Computed values

Q: What does rVV10 give for the Pd4Ag(001) surface [Immm] (20.8 Å film) (remark: doubtful: it includes the strain energy of another functional's geometry)?
A: The surface energy σ is 1.89 J/m^2.

Task: estimate the r2SCAN meta-GGA result for SrCu2O3 [Cmmm].
Answer: lattice constant a 3.931 Å, unit-cell parameter b 11.47 Å and unit-cell parameter c 3.512 Å
Experimentally, SrCu2O3 (Cmmm) has a = 3.93 Å (290 K, powder X-ray diffraction, on the paper's own axes).